| Compound | Symmetry | System | Theory | Remark | Volume per atom [Å³ per atom] | lab value |
|---|---|---|---|---|---|---|
| WMo₂ReS₈ | Pmm2 | [001] axis strained uniaxially by -1.5% | PBE+D3(BJ) | - | 17.0 | - |
| 3C-carborundum | F-43m | - | PET-OMat-S (machine-learned potential) | - | 10.5 | volume = 10.35 Å³/atom (diffraction) |
| Ir2PtCuAl4 | Pm | -1% uniaxial strain along [100] | PBE | - | 14.4 | - |
| ordered ZnS<sub>0.5</sub>Se<sub>0.5</sub> | P-4m2 | - | PET-OMat-S (machine-learned potential) | - | 21.9 | - |
| germanium(II) sulfide | Fm-3m | - | rVV10 | - | 20.9 | GeS (Pnma): volume = 20.48 Å³/atom (diffraction) |
| Ga<sub>2</sub>CCl<sub>2</sub> | P-3m1 | - | rVV10 | - | 16.7 | - |
| YZn<sub>3</sub>PAs<sub>2</sub> | P-6m2 | - | PET-OMAD-S (machine-learned potential) | - | 25.3 | - |
| Li2TaNbO6 | R3 | -2.25% uniaxial strain along [0001] | PET-MAD-S 1.6 (machine-learned potential) | - | 10.4 | - |
| LaZnSb<sub>2</sub> | P4/nmm | - | MACE-MPA-0 (machine-learned potential) | doubtful: it relaxed to a cell whose proportions differ from the given one's by over 8% | 26.8 | - |
| B2 YRh | - | - | SCAN | - | 19.8 | volume = 19.77 Å³/atom (diffraction) |
| ordered W<sub>0.5</sub>Mo<sub>0.5</sub>S<sub>2</sub> | P-3m1 | (0001) plane strained biaxially by +1% | GFN1-xTB (tight binding) | doubtful: it relaxed to a cell whose proportions differ from the given one's by over 8% | 17.6 | - |
| KAs<sub>4</sub>O<sub>6</sub>I | P6/mmm | (0001) plane strained biaxially by +0.5% | PBEsol | - | 18.6 | unstrained KAs4O6I (P6/mmm): volume = 18.45 Å³/atom (diffraction) |
| Ga3AlP4 | Cm | - | PBEsol | - | 20.2 | - |
| W4S7Se | P3m1 | +0.8% uniaxial strain along [1-100] | GFN1-xTB (tight binding) | - | 17.3 | - |
| HfCoNiSi<sub>2</sub> | P4/nmm | - | PBEsol | - | 13.1 | - |
| ZrRuSi | P-62m | - | PBEsol | - | 15.6 | volume = 15.78 Å³/atom (diffraction) |
| ordered CuMnAs<sub>0.5</sub>Sb<sub>0.5</sub> | P4mm | - | PBEsol | not the ground state | 15.2 | - |
| ordered Ta<sub>0.25</sub>Nb<sub>0.75</sub>P | C2 | uniaxial strain ε = +1.5% along [100] | WC | - | 15.8 | - |
| Al<sub>3</sub>B<sub>5</sub>N<sub>8</sub> | Cm | uniaxial strain ε = -1% along [100] | r2SCAN | - | 7.5 | - |
| WMo | Cmmm | - | PBE | - | 16.0 | - |
| wurtzite InN | P63mc | - | r2SCAN | - | 15.6 | volume = 15.39 Å³/atom (diffraction) |
| SrAl<sub>2</sub>PbO<sub>6</sub> | P4/mmm | under 16 GPa | PBEsol | - | 9.9 | - |
| spinel CuCrTiS<sub>4</sub> | Imma | (100) plane strained biaxially by +0.5% | PBEsol | - | 16.9 | - |
| Co<sub>2</sub>NiSi<sub>6</sub> | P-3m1 | under 6 GPa | optB88-vdW | - | 12.6 | - |
| bismuth orthoniobate | P-4m2 | - | PBE | - | 12.8 | BiNbO4 (P-1): volume = 13.55 Å³/atom (diffraction) |
| MgS | P63mc | +2% biaxial strain in the (0001) plane | r2SCAN | - | 23.2 | unstrained MgS (Fm-3m): volume = 17.61 Å³/atom (diffraction) |
| tetragonal monostrontium ruthenate | I4/mcm | uniaxial strain ε = +2.4% along [110] | LDA | - | 11.7 | unstrained SrRuO3 (Pnma): volume = 12.08 Å³/atom (diffraction) |
| Mo2Ru3Co | Cm | +1.6% uniaxial strain along [010] | PBE | - | 14.0 | - |
| KNaPdH<sub>4</sub> | I-4m2 | - | PET-OMAD-S (machine-learned potential) | - | 15.7 | - |
| Cs<sub>2</sub>AgLaCl<sub>6</sub> | Fm-3m | - | PET-OMAD-S (machine-learned potential) | - | 31.8 | - |
| gallium mononitride | - | under 5 GPa | Tersoff (force field) | - | 11.1 | GaN (P63mc) at ambient pressure: volume = 11.52 Å³/atom (diffraction) |
| Cu<sub>6</sub>STe<sub>5</sub> | Pmm2 | (001) plane strained biaxially by +1.5% | PBE+D3(BJ) | - | 20.6 | - |